First-principles data

We ran PET-OMat-S (machine-learned potential) on rhombohedral As7NSn4 (R3) (remark: without LO-TO splitting) and found that its highest Γ-point phonon frequency is 492 cm-1.

When trigonal CuInSe2 (copper indium diselenide) (P3m1) is calculated with r2SCAN (remark: without LO-TO splitting), the highest Γ-point phonon frequency is 231 cm-1. In experiments on CuInSe2 (I-42d), the highest zone-centre phonon is 212 cm⁻¹ (unpolarised far-infrared reflectivity).

We ran PBEsol on trigonal CNNb2W2 (P3m1) (remark: without LO-TO splitting) and found that its highest Γ-point phonon frequency is 659 cm-1.

When InGa7P8 (R3m) is calculated with r2SCAN (remark: without LO-TO splitting), the highest Γ-point phonon frequency is 393 cm-1.

When V3Co4Zn (R-3m) is calculated with r2SCAN (remark: without LO-TO splitting), the highest Γ-point phonon frequency is 288 cm-1.

When rhombohedral S3SiZn (R-3) is calculated with vdW-DF-C09 (remark: without LO-TO splitting), the highest Γ-point phonon frequency is 460 cm-1.

When orthorhombic FeIn2RuSc2 (Amm2) (+2.4% uniaxial strain along [100]) is calculated with MACE-MPA-0 (machine-learned potential) (remark: without LO-TO splitting), the highest Γ-point phonon frequency is 238 cm-1.

We ran PET-MAD-S 1.6 (machine-learned potential) on KAgGa2S4 (I-42m) (remark: without LO-TO splitting) and found that its highest Γ-point phonon frequency is 343 cm-1.

When B2 CoGa (-1% uniaxial strain along [001]) is calculated with LDA (remark: without LO-TO splitting), the highest Γ-point phonon frequency is 252 cm-1.

We ran r2SCAN on cubic NiF3 (nickel trifluoride) (Pm-3m) (on the lattice of TiF3) (remark: without LO-TO splitting) and found that its highest Γ-point phonon frequency is 334 cm-1.

We ran MACE-MPA-0 (machine-learned potential) on monoclinic CdHg5Se2Te4 (Cm) (at 1 GPa) (remark: without LO-TO splitting) and found that its highest Γ-point phonon frequency is 152 cm-1.

We ran r2SCAN on orthorhombic CsH2Pt (Cmcm) (remark: without LO-TO splitting) and found that its highest Γ-point phonon frequency is 1725 cm-1.